HSE06 hybrid DFT predicts that cubic perovskite calcium tin oxide has a calculated bandgap energy of 3.5 eV. Measurements on CaSnO3 (perovskite, Pnma) find an optical gap of 4.44 eV.
GGA-PBE gives yttrium(III) oxide [No. 167] a calculated bandgap energy of 4.5 eV. In experiments on Y2O3 (Ia-3), the band gap is 5.6 eV (approximate).
MS2 predicts that Cs2Ba2Cl3Br3 [No. 25] (on the lattice of Cs2Pb2Cl3Br3) has a calculated bandgap energy of 4.9 eV.
SCAN gives lead zirconate titanate 50/50 [No. 25] a calculated bandgap energy of 2.7 eV.
GGA-PBEsol gives HfGe2SiO8 [No. 6] (-0.8% biaxial strain in the (001) plane) a calculated bandgap energy of 1.9 eV.
mBJ predicts that YLuAl2O6 [No. 14] has a calculated bandgap energy of 4.8 eV.
PBE0 predicts that YSc2GaN4 [No. 139] has a calculated bandgap energy of 2.2 eV.
revPBE gives In2Ga3P4As [No. 44] (+1.6% biaxial strain in the (010) plane) a calculated bandgap energy of 0.6 eV.
GGA-PBE predicts that Zn2GeP2I2 [No. 5] has a calculated bandgap energy of 0.8 eV.
r²SCAN+rVV10 predicts that WMoS2Se2 [No. 8] has a calculated bandgap energy of 0.8 eV. Measurements on WMoS2Se2 (alloy, P63/mmc) find an optical gap of 1.74 eV (nanostructure, UV-Vis absorbance).
HSEsol predicts that PbSiS4 [P-4m2] (on the lattice of GeSiS4) has a calculated bandgap energy of 1.3 eV.
GGA-PBE predicts that CePtSi2 [Cmcm] (+1% biaxial strain in the (100) plane) has a calculated bandgap energy of 0.0 eV. As measured, unstrained CePtSi2 (Cmcm) has a band gap of 0 eV (a metal, no gap).
GW (G0W0 from PBE) predicts that CaMg2N2 [P-3m1] has a calculated bandgap energy of 3.0 eV. As measured, CaMg2N2 (P-3m1) has a band gap of 3.25 eV (powder, optical reflectance).
DFT-LDA gives B3 magnesia a calculated bandgap energy of 3.7 eV. When MgO (rock-salt, Fm-3m) is measured, the band gap is 7.8 eV (approximate).
GGA-PBE predicts that Ga2PAs [No. 115] has a calculated bandgap energy of 0.8 eV. Experimentally, GaP0.5As0.5 (alloy, F-43m) has a band gap of 2.05 eV.
GGA-PBEsol gives ZrPtSi2 [No. 26] (-1% uniaxial strain along [010]) a calculated bandgap energy of 0.0 eV.
PBE+D4 predicts that AgLiClBr [No. 156] (+3% biaxial strain in the (10-10) plane) has a calculated bandgap energy of 2.1 eV.
GGA-PBE predicts that MgHg3S3Se [No. 6] (-1% biaxial strain in the (001) plane) (remark: doubtful: the gap is so narrow that the bands may be crossed or inverted) has a calculated bandgap energy of 0.0 eV.
HSE06@PBE predicts that InGaN2 [No. 26] (-1.5% uniaxial strain along [010]) has a calculated bandgap energy of 1.6 eV. Measurements on In0.5Ga0.5N (alloy, wurtzite, P63mc) find a band gap of 1.75 eV (film, 295 K, optical absorption).
HSE03 gives Ag2TaNbO6 [No. 148] a calculated bandgap energy of 2.5 eV.
HSE06@PBE gives LaPb2TaO6 [No. 12] a calculated bandgap energy of 2.9 eV.
rev-vdW-DF2 predicts that SnGe3S4 [No. 6] has a calculated bandgap energy of 1.0 eV. Experiment gives Ge0.75Sn0.25S (Pnma) a band gap of 1.4 eV (nanostructure, diffuse reflectance).
GLLB-SC gives θ-Al2O3 [C2/m] (-1.6% uniaxial strain along [010]) a calculated bandgap energy of 8.4 eV. Measurements on unstrained Al2O3 (θ, C2/m) find a band gap of 7.4 eV.
HSE03 predicts that AlB3N4 [No. 44] (at 3 GPa) has a calculated bandgap energy of 3.6 eV.